crystal	symmetry	system	functional	remark	result	lab value
InGa6Sb7	P1	B substituting for Ga (site 1 of 3), 1 in 12	DFT (PBEsol)	-	a 6.107 Å; lattice parameter b 7.479 Å; c-axis lattice parameter 9.624 Å; ⟨d⟩ from the doped site to its 4 NNs 2.327 Å; relative change in volume per atom -3.469 %	-
wurtzite-derived Zn3MoN4	-	-	hybrid DFT (HSE06)	-	a 6.520 Å; lattice parameter b 5.642 Å; c-axis lattice parameter 5.303 Å	a = 6.549, b = 5.673, c = 5.311 Å (295 K, diffraction, on the paper's own axes)
Re3 S4 Ta1 Te4	R3m	-	DFT (r2SCAN)	-	a 7.096 Å; c-axis lattice parameter 18.45 Å	-
B2 Ce1 Rh3	P6/mmm	-	DFT (PBEsol)	-	a 5.417 Å; c-axis lattice parameter 3.072 Å	a = 5.499, c = 3.085 Å (diffraction)
BiVO4	C2	-	hybrid DFT (HSE06)	-	a 7.878 Å; lattice parameter b 5.726 Å; c-axis lattice parameter 5.323 Å	-
orthorhombic V2O5	Pmmn	-	DFT (r2SCAN)	-	a 3.540 Å; lattice parameter b 11.53 Å	a = 11.52 Å (oP14, on the paper's own axes)
Ag4 Au5 Ge1	P4/mmm	-	DFT (r2SCAN)	-	a 2.918 Å; c-axis lattice parameter 20.60 Å; crystal density 14.09 g/cm3; nearest-neighbor distance averaged over all atoms 2.906 Å; smallest interatomic separation 2.900 Å	-
ThSi2-type YSi2	-	Sb-for-Si substitution (Sb_Si), 1 in 36	DFT (r2SCAN)	-	a 3.961 Å; c-axis lattice parameter 14.94 Å; ⟨d⟩ from the doped site to its 3 NNs 2.656 Å; relative change in volume per atom 1.879 %	-
As4 Cu1 Hf2	P-4m2	-	DFT (r2SCAN)	-	a 3.742 Å; c-axis lattice parameter 9.116 Å	-
O6 Rh1 Sr3 Y1	R-3c	Mn-for-Rh substitution (Mn_Rh), 1 in 4	hybrid DFT (HSE06)	-	a 9.775 Å; c-axis lattice parameter 11.31 Å; ⟨d⟩ from the doped site to its 6 NNs 2.050 Å; relative change in volume per atom 0.216 %	-
In2 Ir3 Sc2	Cm	-	DFT (r2SCAN)	-	a 7.873 Å; lattice parameter b 4.542 Å; c-axis lattice parameter 7.698 Å; crystal density 11.50 g/cm3; nearest-neighbor distance averaged over all atoms 2.722 Å; average bond length from Sc to its 11 closest atoms 2.953 Å	-
As1 Mn1 O6 Sr2	I4/m	-	DFT (PBEsol)	-	a 5.392 Å; c-axis lattice parameter 7.716 Å	-
Zr2ZnSi	C2	Mo substituting for Zr (next to 3 Si and 4 Zn), 1 in 14	DFT (r2SCAN)	-	a 3.788 Å; lattice parameter b 10.06 Å; c-axis lattice parameter 3.786 Å; ⟨d⟩ from the doped site to its 7 NNs 2.751 Å; relative change in volume per atom -1.921 %	-
Cd2 O6 Sn3 Zn1	Cm	-	r2SCAN+D3(BJ)	-	a 14.26 Å; lattice parameter b 5.497 Å; c-axis lattice parameter 5.445 Å	-
LaAu6Si2	P4/mmm	-	DFT (r2SCAN)	-	a 4.443 Å; c-axis lattice parameter 8.548 Å	-
As1 Ga2 P1	-	(010) film, about 14 Å thick ({11-20} on the underlying hexagonal axes)	DFT (PBEsol)	-	a 6.779 Å; lattice parameter b 6.873 Å; nearest-neighbor distance averaged over all atoms 2.339 Å; geometric thickness (center to center of the outermost atoms) 12.32 Å	-
Ge1 O8 Si1 Sn2	I-4m2	-	hybrid DFT (HSE06)	-	a 6.508 Å; c-axis lattice parameter 6.202 Å; crystal density 5.893 g/cm3; nearest-neighbor distance averaged over all atoms 1.748 Å; average bond length from Sn to its 4 closest atoms 2.069 Å	-
Ga1 O6 Sr2 Ti1	Fm-3m	-	DFT (r2SCAN)	-	a 7.811 Å	-
B2 La1 Ni8 Zr1	P6/mmm	Cu-for-Ni substitution (Cu_Ni) (12-fold site), 1 in 24	DFT (r2SCAN)	-	a 4.931 Å; c-axis lattice parameter 6.967 Å; ⟨d⟩ from the doped site to its 2 NNs 2.087 Å; relative change in volume per atom 0.400 %	-
Ge1 O4 Sr2	I4/mmm	-	hybrid DFT (HSE06)	-	a 5.424 Å; lattice parameter b 5.425 Å; c-axis lattice parameter 12.34 Å; crystal density 5.703 g/cm3; nearest-neighbor distance averaged over all atoms 2.073 Å; average bond length from Sr to its 9 closest atoms 2.647 Å	-
As2 Sc6 Se1 Te3	P-1	-	DFT (r2SCAN)	-	a 3.985 Å; lattice parameter b 8.100 Å; c-axis lattice parameter 9.029 Å	-
Ga2 Ni2 Sr1	Cmme	Co-for-Ni substitution (Co_Ni) (5-fold site), 1 in 12	DFT (r2SCAN)	-	a 5.993 Å; lattice parameter b 6.014 Å; c-axis lattice parameter 9.747 Å; ⟨d⟩ from the doped site to its 5 NNs 2.434 Å; relative change in volume per atom -0.178 %	-
Ti2Pt2InBi	I-42d	-	DFT (r2SCAN)	-	a 6.258 Å; c-axis lattice parameter 12.56 Å; crystal density 10.93 g/cm3; nearest-neighbor distance averaged over all atoms 2.668 Å; smallest interatomic separation 2.646 Å	-
Co4 Ga3 Sn1	R-3m	Si-for-Sn substitution (Si_Sn), 1 in 4	DFT (r2SCAN)	doubtful	a 4.101 Å; c-axis lattice parameter 20.18 Å; ⟨d⟩ from the doped site to its 8 NNs 2.404 Å; relative change in volume per atom -2.348 %	-
SrAu4ZnIn	I-4m2	-	DFT (r2SCAN)	-	a 7.160 Å; c-axis lattice parameter 5.523 Å; crystal density 12.38 g/cm3; nearest-neighbor distance averaged over all atoms 2.831 Å; smallest interatomic separation 2.761 Å	-
As3 S1 Sn4	Cmmm	-	DFT (r2SCAN)	-	a 8.097 Å; lattice parameter b 11.55 Å; c-axis lattice parameter 4.073 Å	-
NiO	R-3m	-	DFT (PBEsol)	-	a 2.923 Å; c-axis lattice parameter 7.087 Å	a = 4.18 Å (NaCl type, rhombohedrally distorted)
Al1 In1 N4 Y2	Pm	-	DFT (PBEsol)	-	a 5.422 Å; lattice parameter b 3.587 Å; c-axis lattice parameter 6.255 Å	-
Pt4 Rh1 V5	P4/mmm	Zn-for-Pt substitution (Zn_Pt) (site 1 of 2), 25% Zn	DFT (r2SCAN)	-	a 2.687 Å; c-axis lattice parameter 19.07 Å; ⟨d⟩ from the doped site to its 12 NNs 2.678 Å; relative change in volume per atom -0.797 %	-
RuFeTe4	P2/m	Bi substituting for Te (3-fold site), 1 in 16	DFT (r2SCAN)	-	a 5.349 Å; lattice parameter b 3.930 Å; c-axis lattice parameter 6.359 Å; ⟨d⟩ from the doped site to its 3 NNs 2.679 Å; relative change in volume per atom 0.342 %	-
B2 Ca3 Pd9 Sn1	P-3m1	Zr-for-Ca substitution (Zr_Ca) (12-fold site), 1 in 6	DFT (r2SCAN)	-	a 5.833 Å; c-axis lattice parameter 9.039 Å; ⟨d⟩ from the doped site to its 12 NNs 2.880 Å; relative change in volume per atom -0.381 %	-
Al1 Au3 Ca2 Ga4	C222	Sn-for-Ga substitution (Sn_Ga) (site 2 of 3), 1 in 12	DFT (r2SCAN)	-	a 5.902 Å; lattice parameter b 5.920 Å; c-axis lattice parameter 11.53 Å; ⟨d⟩ from the doped site to its 8 NNs 2.871 Å; relative change in volume per atom 1.441 %	-